When trigonal Ga2CaSi2O8 [P-3c1, trigonal] is calculated with PBEsol0, the calculated smallest direct gap is 6.327 eV. We ran rev-vdW-DF2 on monoclinic Mo2WTaN2 [P2_1/m, monoclinic] and found that its density of states within about 0.4 eV of the Fermi level is 0.325 states/eV per atom. When orthorhombic ZnCdSeTe [Pmm2, orthorhombic] (under biaxial strain of -2.4% in the (100) plane, other dimensions fixed) is calculated with GGA-PBE, the energy relative to the unstrained cell is 12.51 meV/atom and the mean in-plane stress, positive in tension is -2.777 GPa. When ferroelectric NaNO2 is calculated with GGA-PBE, the lowest optical phonon at the zone centre (negative if imaginary) is 122.8 cm⁻¹, the mean electronic relative permittivity is 2.206 and the long-wavelength refractive index (mean over directions) is 1.485. Measurements on NaNO2 (Imm2) find a refractive index of 1.4125 (single crystal, along c, minimum deviation). When tetragonal Sb2S2Te [I4/mmm, tetragonal] (at 1.5 GPa) is calculated with TPSS (remark: doubtful), the density of states within about 0.2 eV of the Fermi level is 0.124 states/eV per atom. We ran GGA-PBEsol on orthorhombic InCa2 [Pnma, orthorhombic] (-1% biaxial strain parallel to (001)) and found that its volume is 30.4 Å³/atom. Experiment gives unstrained InCa2 (Pnma) a volume of 32.53 Å³/atom (diffraction). When rhombohedral Zn2PBr [R3m, rhombohedral] is calculated with PET-MAD-S 1.6+D3(BJ) (machine-learned potential), the formation energy is -0.55 eV/atom. When delta-TiN is calculated with vdW-DF, the density of states within about 0.2 eV of the Fermi level is 0.419 states/eV per atom and the mean Fermi velocity is 7.036 10⁵ m/s. We ran LDA on monoclinic W5TaN6 [C2/m, monoclinic] and found that its mean distance from the W site to its 6 nearest neighbours is 2.172 Å. When rhombohedral InAlC3N6 [R3c, rhombohedral] is calculated with r²SCAN, the formation energy is -0.31 eV/atom. We ran GGA-PBEsol on monoclinic Cu3Al3InSc2O12 [Cm, monoclinic] and found that its volume is 10.8 Å³/atom. When Ga2TeSe [P63mc] is calculated with PET-OMAD-S+D3(BJ) (machine-learned potential), the elastic constant C44 is 13.76 GPa and the Poisson's ratio (Hill average) is 0.256. When a two-dimensional (2D) nanosheet of SnSSe is calculated with vdW-DF-C09 (remark: doubtful), the ionization energy is 6.13 eV. We ran GLLB-SC on monoclinic SnPbSSe [Pm, monoclinic] (-1% biaxial strain parallel to (001)) and found that its hole mass (harmonic mean over directions) is 0.587 m_e. When rhombohedral CrNb2Hf2C5 [R3m, rhombohedral] is calculated with GGA-PBEsol, the density is 9.940 g/cm³, the mean distance to the nearest neighbour is 2.199 Å, the lattice constant a is 3.163 Å, the lattice constant c is 37.87 Å and the mean distance from the Cr site to its 6 nearest neighbours is 2.113 Å. We ran GGA-PBEsol on K2NiF4-type RuBa2O4 [I4/mmm, tetragonal] (under uniaxial strain of +1% in the [100] direction) and found that its lattice constant c is 13.36 Å, its density is 7.012 g/cm³, its mean distance to the nearest neighbour is 2.196 Å, its shortest distance from Ba to its first shell of neighbours is 2.673 Å, its longest distance from Ba to its first shell of neighbours is 2.794 Å and its mean transverse strain is -0.384 %. In experiments on unstrained RuBa2O4 (I4/mmm), a = 3.99, c = 13.43 Å (powder, X-ray diffraction). When cubic GaMo4Se8 (-0.8% biaxial strain parallel to (001)) is calculated with GGA-PBEsol, the volume is 19.8 Å³/atom. In the lab, unstrained GaMo4Se8 (F-43m) shows a volume of 20.20 Å³/atom (65 K, diffraction). We ran GGA-PBEsol on trigonal AlMo2Zr3N6 [P3m1, trigonal] (under uniaxial strain of -3% in the [0001] direction) and found that its calculated band gap is 0.00 eV. We ran GGA-PBEsol on tetragonal NbP [I4_1md, tetragonal] (+1% biaxial strain parallel to (001)) (remark: without LO-TO splitting) and found that its highest zone-center phonon frequency is 388 cm-1. In experiments on unstrained NbP (I41md), the highest zone-centre phonon is 391 cm⁻¹ (single crystal, Raman at room temperature). We ran GGA-PBE on orthorhombic PbSn2Si [Pmm2, orthorhombic] and found that its volume is 33.9 Å³/atom. When trigonal MoWSe2Te2 [P3m1, trigonal] (uniaxial [1-100] strain of -2.4%, laterally clamped) is calculated with GW (G₀W₀@PBE) (remark: doubtful), the calculated smallest direct gap is 1.694 eV. When hexagonal SnCu3 [P6_3/mmc, hexagonal] is calculated with revPBE (remark: doubtful: it includes the strain energy of another functional's geometry), the formation energy is 0.04 eV/atom. When SnCu3 (ε) is measured, the formation enthalpy is -33 kJ/mol (298 K). When W3CP2 [R32] is calculated with BLYP, the formation energy is -0.05 eV/atom. We ran PET-MAD-S 1.6+D3(BJ) (machine-learned potential) on InGa3Se3S [P3m1] and found that its elastic constant C44 is 10.42 GPa. We ran GGA-PBEsol on monoclinic Mo2W5Ta [Pm, monoclinic] (+1% biaxial strain parallel to (010)) and found that its longest distance from W to its first shell of neighbours is 2.810 Å and its strain normal to the (010) plane is -0.847 %. When orthorhombic Zr2PbBaO6 [Amm2, orthorhombic] is calculated with BLYP, the hole mass (harmonic mean over directions) is 1.706 m_e. We ran r2SCAN+rVV10 on tetragonal TiZrPb2O6 [P4/mmm, tetragonal] and found that its calculated smallest direct gap is 2.686 eV. We ran GGA-PBE on beta-NiMn (remark: not the ground state) and found that its formation energy is -0.04 eV/atom. When PdPtSeTe [Pmm2] is calculated with GGA-PBEsol, the density is 8.872 g/cm³, the mean distance to the nearest neighbour is 2.488 Å, the lattice constant a is 3.801 Å, the lattice constant b is 3.808 Å, the lattice constant c is 6.571 Å and the mean distance from the Se site to its 4 nearest neighbours is 2.467 Å. When monoclinic Ru6Ta5Ti [P2/m, monoclinic] (at 12 GPa) is calculated with GGA-PBEsol, the density of states within about 0.4 eV of the Fermi level is 0.587 states/eV per atom. We ran GGA-PBE on SiO2 [I41/amd] (remark: without LO-TO splitting) and found that its highest zone-center phonon frequency is 899 cm-1. Experimentally, SiO2 (P42/mnm) has a highest zone-centre phonon of 966.2 cm⁻¹ (Raman). We ran HSE on a two-dimensional (2D) nanosheet of ZrTe5 (isotropic in-plane strain of +0.75%) (remark: doubtful: the step to a band edge, which was taken from another method's bands, may not hold here) and found that its work function is 4.47 eV.